| Compound | Symmetry | System | Theory | Result | expt. |
|---|---|---|---|---|---|
| MgCd3Zn3O7 | Cm | +1.6% uniaxial strain along [001] | DFT-PBE | unit cell dimension a 14.84 Å; b lattice parameter 3.386 Å; c lattice constant 8.539 Å; density 5.586 g/cm³; mean nearest-neighbour (NN) spacing 2.064 Å; shortest Zn–neighbor distance in the first coordination shell 1.994 Å | - |
| C1 N3 Ti3 W1 | P3m1, #156 | - | DFT-PBE | unit cell dimension a 2.931 Å; c lattice constant 10.96 Å; density 7.765 g/cm³; mean nearest-neighbour (NN) spacing 2.136 Å; shortest C–neighbor distance in the first coordination shell 2.107 Å; longest C–X distance (X = first-shell neighbor) 2.185 Å | - |
| Pd1 Ti1 Zn2 | Fm-3m, #225 | - | DFT-PBEsol | unit cell dimension a 6.085 Å; density 8.403 g/cm³; mean nearest-neighbour (NN) spacing 2.635 Å; shortest Zn–neighbor distance in the first coordination shell 2.635 Å; longest Zn–X distance (X = first-shell neighbor) 2.635 Å | - |
| Mo1 Si4 Ti1 | F222, #22 | uniaxial [100] strain of +2% | DFT-PBEsol | unit cell dimension a 4.745 Å; b lattice parameter 8.170 Å; c lattice constant 8.479 Å; density 5.176 g/cm³; mean nearest-neighbour (NN) spacing 2.506 Å; shortest Ti–neighbor distance in the first coordination shell 2.535 Å | - |
| F12 K2 Sn1 W1 | Cmmm, #65 | - | DFT (LDA) | unit cell dimension a 7.185 Å; b lattice parameter 7.550 Å; c lattice constant 9.148 Å; density 4.074 g/cm³; mean nearest-neighbour (NN) spacing 1.962 Å | - |
| AgCu3Ni2Sn2 | Pmm2 | -0.75% uniaxial strain along [100] | DFT (r2SCAN) | unit cell dimension a 3.980 Å; b lattice parameter 4.014 Å; c lattice constant 7.149 Å; density 9.498 g/cm³; mean nearest-neighbour (NN) spacing 2.635 Å; shortest Ag–neighbor distance in the first coordination shell 2.729 Å | - |
| rhombohedral LaGaO3 | R-3c, #167 | +0.75% (0001) biaxial strain | DFT-PBEsol | unit cell dimension a 5.568 Å; c lattice constant 13.21 Å; density 7.211 g/cm³; mean nearest-neighbour (NN) spacing 2.069 Å; shortest La–neighbor distance in the first coordination shell 2.405 Å; longest La–X distance (X = first-shell neighbor) 2.405 Å | unstrained LaGaO3 (high-temperature, LaAlO3 type, R-3c): a = 5.579, c = 13.54 Å (high-temperature phase, hexagonal axes); unstrained LaGaO3 (perovskite, Pnma): density = 7.208 g/cm³ (from unit-cell volume) |
| As1 Ba1 Cd1 F1 | P4/nmm, #129 | - | DFT (r2SCAN) | unit cell dimension a 4.427 Å; density 6.083 g/cm³; mean nearest-neighbour (NN) spacing 2.721 Å | a = 4.401 Å (powder) |
| B1 C1 Si4 Ti12 | P-62m, #189 | -1.6% (0001) biaxial strain | DFT-PBE | unit cell dimension a 6.650 Å; c lattice constant 6.660 Å; density 4.619 g/cm³; mean nearest-neighbour (NN) spacing 2.464 Å; shortest Si–neighbor distance in the first coordination shell 2.597 Å; longest Si–X distance (X = first-shell neighbor) 2.634 Å | - |
| AuCuSn8 | C222 | - | DFT-PBEsol | unit cell dimension a 6.437 Å | - |
| As2 In3 Sb1 | P3m1, #156 | - | DFT-PBEsol | unit cell dimension a 4.411 Å; c lattice constant 10.81 Å; density 5.617 g/cm³; mean nearest-neighbour (NN) spacing 2.664 Å; shortest Sb–neighbor distance in the first coordination shell 2.763 Å; longest Sb–X distance (X = first-shell neighbor) 2.820 Å | - |
| Au5 Cs2 Ni2 Rb1 | Amm2, #38 | - | DFT-PBE | unit cell dimension a 7.090 Å; b lattice parameter 5.972 Å; c lattice constant 12.80 Å | - |
| Al1 In1 Sb2 | Cm, #8 | uniaxial [001] strain of -1% | DFT-PBEsol | unit cell dimension a 16.68 Å; b lattice parameter 4.483 Å; c lattice constant 10.56 Å; density 5.047 g/cm³; mean nearest-neighbour (NN) spacing 2.702 Å; shortest Sb–neighbor distance in the first coordination shell 2.646 Å | - |
| Pt2Mo-type VNi2 | Immm, #71 | - | DFT-PBEsol | unit cell dimension a 2.502 Å; b lattice parameter 3.523 Å; c lattice constant 7.519 Å; density 8.435 g/cm³; mean nearest-neighbour (NN) spacing 2.491 Å | a = 2.559, b = 3.549, c = 7.641 Å (diffraction, on the paper's own axes) |
| Co3 Mg1 Ni3 Sn6 | Cmm2, #35 | -0.8% (001) biaxial strain | DFT-PBEsol | unit cell dimension a 5.254 Å; b lattice parameter 9.087 Å; c lattice constant 8.485 Å; density 8.932 g/cm³; mean nearest-neighbour (NN) spacing 2.630 Å; shortest Ni–neighbor distance in the first coordination shell 2.591 Å | - |
| Br2 Cl3 Cs5 | Cmmm, #65 | uniaxial [010] strain of -1% | DFT-PBEsol | unit cell dimension a 5.898 Å; b lattice parameter 28.97 Å; c lattice constant 4.154 Å; density 4.355 g/cm³; mean nearest-neighbour (NN) spacing 3.544 Å; shortest Cl–neighbor distance in the first coordination shell 3.491 Å | - |